Calculated properties

| Crystal | Space group | System | observed | Method | Remark | Result |
|---|---|---|---|---|---|---|
| ordered BaTe0.25S0.75 | Pm-3m | - | - | PBEsol | - | volume 35 Å^3/atom |
| rock-salt lanthanum monotelluride | Fm-3m | at 4.5 GPa | LaTe (Fm-3m) at ambient pressure: volume = 33.11 Å³/atom (diffraction) | r2SCAN | - | volume 32 Å^3/atom |
| shandite Rh3Sn2S2 | R-3m | - | - | MACE-MPA-0 (machine-learned potential) | - | volume 18 Å^3/atom |
| 3R-AgRhO2 | - | - | - | rSCAN | - | electron effective mass 0.46 m_e |
| magnesium germanium nitride (MgGeN2) | P3m1 | (0001) plane strained biaxially by +0.8% | - | LDA | - | volume 12 Å^3/atom |
| hcp zinc | P63/mmc | - | bulk modulus = 72 GPa (293 K) | PBEsol | - | bulk modulus B 87 GPa |
| rhombohedral germanium selenide | R3m | - | GeSe (Pnma): volume = 22.91 Å³/atom (diffraction) | LDA | - | volume 21 Å^3/atom |
| WTiCSi | Pmm2 | - | - | PBEsol | - | N(E) within ~0.2 eV of EF 0.797 states/eV per atom; average Fermi velocity 2.418 10⁵ m/s; Hill shear modulus 75.79 GPa; E_VRH 202.9 GPa; Drude plasma energy ħω_p averaged over directions 3.632 eV; (ρλ)_avg over directions 10.80 10⁻¹⁶ Ω m² |
| CuPt | P-6m2 | - | - | BLYP | doubtful | N(E) within ~0.2 eV of EF 0.462 states/eV per atom |
| half-Heusler LuPtSb | F-43m | - | - | LDA | - | lowest zone-centre optic mode frequency (negative when imaginary) 144.7 1/cm |
| LiGaAs | P63/mmc | - | - | PBE | doubtful | N(E) within ~0.2 eV of EF 0.180 states/eV per atom |
| beta-cristobalite-type germania | I-42d | - | GeO2 (amorphous): optical gap = 5.63 eV | HSE06@PBE | - | calculated bandgap energy 5.6 eV |
| SrMg2Si2 | P-3m1 | - | - | PBEsol | - | lowest zone-centre optic mode frequency (negative when imaginary) 124.8 1/cm |
| wurtzite beryllium sulfide | - | - | BeS (F-43m): band gap = 5.5 eV | GW (G₀W₀@PBE) | - | calculated bandgap energy 5.0 eV |
| B2 CoGa | - | - | volume = 11.98 Å³/atom (diffraction) | PBEsol | - | volume 11 Å^3/atom |
| Lu2HfB6 | R-3m | - | - | PBE | - | N(E) within ~0.4 eV of EF 0.231 states/eV per atom |